Task: estimate the r2SCAN result for BaIr2B2 [Fddd].
Answer: density 11.21 g/cm^3, ⟨d_NN⟩ 2.350 angstrom, a 6.220 angstrom, b-axis lattice constant 9.561 angstrom, lattice parameter c 10.83 angstrom and average Ba-site bond length (24 nearest neighbors) 3.463 angstrom

Q: What does HSE06 give for LaGaOSe2 [Pca2_1]?
A: The a is 5.976 angstrom, the b-axis lattice constant is 12.38 angstrom, the lattice parameter c is 5.955 angstrom, the density is 5.768 g/cm^3 and the ⟨d_NN⟩ is 2.374 angstrom.

Task: estimate the HSE06 result for La2CuGeAl6 [P4mm].
Answer: calculated bandgap 0.00 eV

Task: estimate the PET-OMat-S (machine-learned potential) result for ordered Al0.5Ga0.5Sb0.25As0.75 [Pmm2].
Answer: min. optical phonon freq. at Γ (imag. as negative) 55.60 cm^-1

Task: estimate the r2SCAN result for HfPd3 [Pm-3m].
Answer: min. optical phonon freq. at Γ (imag. as negative) 110.1 cm^-1

Experimentally, unstrained TiSi2 (Fddd) has a volume of 14.14 Å³/atom (diffraction).
Q: What does HISS give for C49 TiSi2 ((100) biaxial strain, ε = -1%)?
A: The cell volume per atom is 13.6 Å³/atom.

Q: What does LDA give for Ca3InO [Pm-3m]?
A: The polycrystalline Poisson's ratio ν (Hill average) is 0.336.

Task: estimate the r2SCAN+D3(BJ) result for SrAgSi3 [I4mm] ((110) in-plane biaxial strain of +2.4%, no out-of-plane cell relaxation).
Answer: calculated bandgap 0.00 eV

Task: estimate the PET-OMAD-S (machine-learned potential) result for ordered Sn0.2Si0.3Ge0.5 [R3m] (sheared by +1.5% between the [0001] and [1-100] axes).
Answer: min. optical phonon freq. at Γ (imag. as negative) 31.16 cm^-1

Task: estimate the r2SCAN+D3(BJ) result for AcOH [R-3m].
Answer: static dielectric constant κ 13.0

Q: What does r2SCAN+D3(BJ) give for LaH2I [P-3m1] (sheared by +5.4% between the [11-20] and [0001] axes)?
A: The calculated minimum direct band gap is 2.994 eV.

Task: estimate the PET-OMAD-S (machine-learned potential) result for YZn2Ge [P4/mmm] (+1.6% biaxial strain in the (001) plane).
Answer: E_strain 4.584 meV/atom and average in-plane normal stress (+ tensile, − compressive) 2.454 GPa

Q: What does SOGGA give for Al2GaAsP2 [I-4m2]?
A: The cell volume per atom is 21.0 Å³/atom.

Q: What does optPBE-vdW give for WMoRuPt [Pmmm]?
A: The cell volume per atom is 15.3 Å³/atom.

Q: What does MS-B86bl give for NbRuCu4 [F-43m]?
A: The cell volume per atom is 12.5 Å³/atom.

Q: What does SOGGA give for ordered Cd0.25Hg0.25Zn0.5Se [P-42m]?
A: The harmonic mean of the directional hole effective masses is 0.091 m_0.